compound & space group & case & method & result & experiment \\
\hline
Si2GeSn & P-4m2 & Bi substituting for Sn, under +2% of biaxial strain in the (001) plane, 1 in 8 & MACE-MPA-0 (machine-learned potential) & substitutional energy 0.70 eV & - \\
ordered AlSb$_{0.25}$As$_{0.75}$ & #215 & - & r²SCAN & orientationally averaged effective hole mass (harmonic average) 0.238 mₑ; arithmetic mean of the Voigt and Reuss shear moduli 41.21 GPa; Hill-averaged Young's modulus 103.3 GPa; frequency of the highest optical mode at Γ in the computed cell 393.4 cm^-1; mixing energy relative to AlAs and AlSb in the F$\bar{4}$3m structure 32.54 meV atom⁻¹ & - \\
zinc-blende Si$_{0.5}$Ge$_{0.5}$(110) & - & 9.8 Å film, hydrogen-capped & GGA-PBE & ionisation energy 4.53 eV & - \\
layered hexagonal ScN & - & - & GGA-PBE & volume per atom 13.5 Å³ per atom & ScN (Fm-3m): volume 10.94 Å³/atom (diffraction) \\